First-principles data

crystal	space group	system	functional	remark	result	experimental value
Ni3In	Pm-3m	+1.2% uniaxial strain along [001]	HSE06	-	DOS near E_F (about ±0.2 eV) 0.324 states/eV per atom; spin polarization near the Fermi level -4.24 %; maximum site-projected spin moment 0.585 μ_B; ΔE vs. the undeformed cell 0.574 meV per atom; tension-positive uniaxial stress 1.150 GPa	-
La-Ag-Al compound LaAg₂Al₂	No. 139	at 1.5 GPa	HSEsol	-	DOS near E_F (about ±0.2 eV) 0.442 states/eV per atom	-
SnGeSi	P3m1	+2% biaxial strain in the (0001) plane, other dimensions held	revTPSS	-	DOS near E_F (about ±0.2 eV) 0.043 states/eV per atom	-
SnGe3C2	Cm	at 4 GPa	mBEEF	doubtful	DOS near E_F (about ±0.2 eV) 0.270 states/eV per atom	-
titanium molybdenum aluminum nitride Ti₂MoAlN₂	No. 44	at 12 GPa	PBEsol	-	DOS near E_F (about ±0.2 eV) 0.619 states/eV per atom	-
NiAs-type PtSn	No. 194	biaxially strained by +1.6% in the (112̄0) plane	HSEsol+SOC	-	DOS near E_F (about ±0.2 eV) 0.299 states/eV per atom; Fermi-surface average of v_F 12.03 10⁵ m/s; ΔE vs. the undeformed cell 6.639 meV per atom; average in-plane stress (tensile positive) 3.207 GPa	-
Hf-Ni-Al compound HfNi₆Al	No. 187	-	PBEsol	doubtful: the average over energy may be far from the value at the Fermi level itself, and can even change the other way	DOS near E_F (about ±0.2 eV) 0.919 states/eV per atom	-
SrAg2GaGe	Imm2	-	PBEsol	-	DOS near E_F (about ±0.2 eV) 0.383 states/eV per atom; Hill-averaged shear modulus G_H 23.66 GPa; VRH Young's modulus 63.50 GPa; isotropic Poisson ratio (VRH) 0.342; longitudinal acoustic velocity (polycrystalline average) 3.751 km s⁻¹; transverse sound velocity v_t of the polycrystalline aggregate 1.839 km s⁻¹	-
In	No. 166	-	vdW-DF-C09	-	DOS near E_F (about ±0.2 eV) 0.523 states/eV per atom; direction-averaged Drude plasma frequency 9.462 eV; intraband plasma frequency ω_p (E ∥ ab) 9.196 eV; c-axis Drude plasma frequency 9.972 eV; bulk resistivity × MFP, directional mean 7.924 10⁻¹⁶ Ω m²; ρ_0λ within the basal plane 8.284 10⁻¹⁶ Ω m²	In (I4/mmm): plasma energy = 10.9 eV (unrestricted Drude plus two-Lorentz fit)
V3B4	Immm	-	PBEsol	-	DOS near E_F (about ±0.2 eV) 0.403 states/eV per atom	-
Mn-Fe-Ni compound Mn₃FeNi₂	No. 123	biaxially strained by -3% in the (110) plane	BLYP	doubtful: the cells may be in different spin or electronic states, so their differences needn't come from the stated change	DOS near E_F (about ±0.2 eV) 0.898 states/eV per atom; spin polarization near the Fermi level 11.82 %; maximum site-projected spin moment 3.351 μ_B	-
BaCaIrAgN	No. 74	biaxially strained by -0.5% in the (001) plane	r²SCAN	-	DOS near E_F (about ±0.2 eV) 0.406 states/eV per atom; ΔE vs. the undeformed cell 0.704 meV per atom; average in-plane stress (tensile positive) -1.026 GPa	-
Zr2PtSi2	Immm	-	HSE06	-	DOS near E_F (about ±0.2 eV) 0.414 states/eV per atom	-
Ni4Ag	R-3m	-	WC	-	DOS near E_F (about ±0.2 eV) 1.476 states/eV per atom; spin polarization near the Fermi level -75.79 %; maximum site-projected spin moment 0.664 μ_B	-
NbMoSeTe₃	No. 156	biaxially strained by +1.5% in the (0001) plane	r2SCAN+rVV10	doubtful: two programs disagree under rVV10	DOS near E_F (about ±0.2 eV) 0.269 states/eV per atom	-
gold tin antimonide AuSnSb	No. 156	-	PBEsol	-	DOS near E_F (about ±0.2 eV) 0.442 states/eV per atom; Fermi-surface average of v_F 11.11 10⁵ m/s; Hill-averaged shear modulus G_H 18.29 GPa; VRH Young's modulus 50.17 GPa; elastic stiffness c11 82.78 GPa; elastic stiffness c12 48.40 GPa	-